First-principles data

| Formula | Symmetry | Theory | Remark | ΔH$_{f}$ [eV per atom] | experiment |
|---|---|---|---|---|---|
| LaNi | Cmcm, No. 63 | vdW-DF3-opt2 | - | -0.36 | formation enthalpy = -49.6 kJ/mol (CrB type) |
| EuPO4 | P21/c | BEEF-vdW | - | -2.68 | formation enthalpy = -1870 kJ/mol, or -3.231 eV/atom (powder, 298 K, oxide melt solution calorimetry) |
| A15 AuNb$_{3}$ | - | RPBE | - | -0.10 | - |
| OTeTh | P4/nmm, No. 129 | SCAN | - | -2.83 | - |
| orthorhombic GeSe | - | DFT-r2SCAN | - | -0.20 | formation enthalpy = -50.3 kJ/mol (298.15 K, fluorine combustion calorimetry) |
| skutterudite EuOs$_{4}$Sb$_{12}$ | - | LAK | - | -0.14 | - |
| ScAu | Pm-3m | BEEF-vdW, with its ensemble's spread | - | -0.76 | formation enthalpy = -152 kJ/mol |
| Dy$_{4}$GaS$_{9}$Sb | Aea2, No. 41 | LAK | - | -1.77 | - |
| B$_{6}$Na$_{3}$O$_{13}$V | P2$_{1}$2$_{1}$2$_{1}$, No. 19 | PBE+U | it relaxed far from the starting structure | -2.62 | - |
| LiN$_{3}$ | C2/m, No. 12 | vdW-DF3-opt2 | - | -0.24 | formation enthalpy = 10.8 kJ/mol (298 K) |
| CeP$_{2}$S$_{7}$Tl$_{2}$ | P2$_{1}$/c, No. 14 | HSEsol | - | -0.89 | - |
| olivine Co$_{2}$O$_{4}$Si | - | revTPSS | - | -1.60 | formation enthalpy = -336.2 kcal/mol, or -2.083 eV/atom (298 K) |